Simulation summary

GGA-PBE predicts that cubic Ca2ZrTiO6 (space group Fm-3m, #225) has a volume of 13 A^3/atom.
GGA-PBE predicts that PbSi2Ge3 (space group C222) (-3% biaxial strain in the (010) plane) has a density of states within about 0.4 eV of the Fermi energy of 0.088 states/eV per atom, an energy relative to the unstrained structure of 15.54 meV atom⁻¹ and an average in-plane stress (tensile positive) of -3.363 GPa.
vdW-DF-cx gives monoclinic ZrTiSi4 (space group C2/m, #12) (biaxially strained by +0.8% in the (100) plane) a density of states within about 0.4 eV of the Fermi energy of 0.273 states/eV per atom.
GGA-PBEsol predicts that cubic RhCoCuAl (space group F-43m, #216) has a density of 8.675 g/cm^3, a nearest-neighbor distance averaged over all atoms of 2.503 Å, a lattice parameter a of 5.781 Å and an average of the 8 shortest interatomic distances from the Rh site of 2.503 Å.
r²SCAN predicts that monoclinic Cu2InAlO4 (space group C2/m, #12) has a volume of 12 A^3/atom.
rev-vdW-DF2 gives monoclinic VPtS4 (space group P2/m, #10) a magnetization M of 0.2 μ_B/atom.
r²SCAN predicts that patronite VS4 has a calculated smallest direct gap of 1.086 eV. When it is measured, the band gap is 1.0 eV (approximate).
HSE predicts that a 2D sheet of CoCl2 (in-plane strain: +2.4%, biaxial) has a largest atomic spin magnetic moment of 2.690 Bohr magnetons.
PBE+D3(BJ) predicts that trigonal HfSSe (space group P3m1, #156) has a lattice parameter a of 3.661 Å, a unit-cell edge length c of 5.934 Å, a density of 6.979 g/cm^3 and a nearest-neighbor distance averaged over all atoms of 2.583 Å.
GGA-PBEsol gives hexagonal MgZnO2 (space group P-6m2, #187) a static dielectric constant of 11.
rigid-ion Morse (force field) predicts that monoclinic MgZn2O3 (space group Cm, #8) (biaxially strained by -1% in the (010) plane) has an energy relative to the unstrained structure of 0.968 meV atom⁻¹ and an average in-plane stress (tensile positive) of -1.267 GPa.
r²SCAN predicts that orthorhombic MnAlF5 (space group Cmcm, #63) has a largest atomic spin magnetic moment of 4.640 Bohr magnetons. Experiment gives MnAlF5 (phase not stated) an ordered moment of 4.05 μB (for Mn, 1.2 K).
GGA-PBEsol gives Fe6PtAg (space group P4/mmm) a magnetization M of 2.0 μ_B/atom.
GGA-PBE predicts that purple plague (AuAl2) (uniaxial [001] strain of +0.8%) has a density of states within about 0.2 eV of the Fermi energy of 0.307 states/eV per atom, an average band velocity magnitude at E_F of 10.84 10⁵ m/s, an energy relative to the unstrained structure of 0.202 meV atom⁻¹ and an applied uniaxial stress (σ > 0 for tension) of 0.466 GPa.
PBEsol+U predicts that spinel CdCr2S4 (space group Fd-3m) (spins alternating (001) planes) has a calculated energy band gap of 1.1 eV. As measured, CdCr2S4 (Fd-3m) has an optical gap of 1.57 eV (optical absorption edge at room temperature).
GGA-PBE predicts that orthorhombic Fe2Co3Pt (space group Cmmm, #65) has a lowest zone-center optical phonon frequency (negative if imaginary) of -46.86 1/cm.
GGA-PBE predicts that α-quartz GeO2 has a static dielectric constant of 6. Experiment gives GeO2 (P42/mnm) a static permittivity of 14.5 (single crystal, in the basal plane, infrared reflectance).
GGA-PBEsol predicts that orthorhombic ScPb2NbO6 (space group Pmm2, #25) (uniaxial [010] strain of -0.8%) has a volume of 14 A^3/atom.
GGA-PBEsol gives rhombohedral NaLiNb2O6 (space group R3, #146) (uniaxial [0001] strain of +1%) a lattice parameter a of 5.322 Å, a unit-cell edge length c of 13.94 Å, a density of 4.543 g/cm^3, a nearest-neighbor distance averaged over all atoms of 1.956 Å, a shortest center-to-vertex distance in the O coordination polyhedron of 1.882 Å and a d_max from O to its first coordination shell of 2.295 Å.
DFT-LDA gives trigonal Sc2Ge2Te5 (space group P-3m1, #164) (biaxially strained by -2% in the (0001) plane) an effective mass of electrons of 0.58 m₀.
GGA-PBEsol predicts that tetragonal InGaB2N4 (space group I-4, #82) (at 10 GPa) has a volume of 9 A^3/atom.
rev-vdW-DF2 predicts that orthorhombic PbSnSSe (space group Amm2, #38) (uniaxial [100] strain of +0.8%) has a reciprocal of the direction-averaged inverse hole effective mass of 0.146 m₀, an energy relative to the unstrained structure of 0.258 meV atom⁻¹ and an applied uniaxial stress (σ > 0 for tension) of 0.421 GPa.
rev-vdW-DF2 gives trigonal Ge2SbGaTe5 (space group P3m1, #156) (biaxially strained by -1.5% in the (0001) plane) a volume of 28 A^3/atom.
GGA-PBE predicts that orthorhombic GaTa (space group Cmmm, #65) (uniaxial [010] strain of -1.5%) has a volume of 17 A^3/atom.